DFT results

In4AsPN2 in P-42m
functional: DFT-PBEsol
volume: 20.6 Å³ per atom

Al4Ta3C6 in R-3m, on the lattice of Al4Hf3C6
functional: DFT-PBE
density of states within about 0.4 eV of the Fermi level: 0.215 states/eV per atom

Sn3SeTe2 in I4/mmm
functional: PET-OMAD-S (machine-learned potential)
energy of formation: -0.33 eV per atom

delafossite AuAlO2 in R-3m
functional: r2SCAN+rVV10
hole mass (harmonic mean over directions): 0.426 m_e

MgSnSe2 in P4/mmm
functional: DFT-PBE
calculated band gap: 0.00 eV

Cd5HgS5Se in P31m
functional: DFT (r2SCAN)
elastic constant C33: 91.32 GPa
elastic constant C44: 13.88 GPa
Poisson's ratio (Hill average): 0.373
longitudinal speed of sound in a polycrystal: 3.876 km/s
transverse speed of sound in a polycrystal: 1.743 km/s
elastic Debye temperature: 197.4 K

CuSe in P4/nmm
functional: r2SCAN+rVV10
remark: without LO-TO splitting
top optical phonon: 237 cm⁻¹
experimental value: CuSe (hexagonal CuSe, P63/mmc): highest zone-centre phonon = 262 cm⁻¹ (powder, micro-Raman spectroscopy)

CuO2 in Cmcm
functional: r2SCAN+D3(BJ)
calculated band gap: 0.00 eV

W2MoS9 in Cmmm
functional: PET-OMAD-S (machine-learned potential)
remark: without LO-TO splitting
top optical phonon: 453 cm⁻¹

HfTaMoC3 in P-3m1, P-3m1 order with 33% unlike pairs
functional: DFT-PBEsol
volume: 11.0 Å³ per atom

NaNCO in R3m, +2.4% uniaxial strain along [0001], other dimensions held
functional: DFT-PBE
static permittivity: 5.0

AuB3As3 in Pm, on the lattice of AuB3P3
functional: SCAN
calculated band gap: 0.00 eV

SiSe2 in I-42d
functional: PBE+D3
volume: 25.9 Å³ per atom
experimental value: SiSe2 (Ibam): volume = 28.25 Å³/atom (diffraction)

Rb4HCl3 in P4/mmm
functional: PBEsol+D3
elastic Debye temperature: 175.5 K

Cs2GeBrI5 in I4mm
functional: PET-OMAD-S (machine-learned potential)
elastic constant C44: 6.53 GPa

MnIrGa2 in P4/mmm, -1% uniaxial strain along [100]
functional: DFT-PBEsol
net moment: 0.57 μB per atom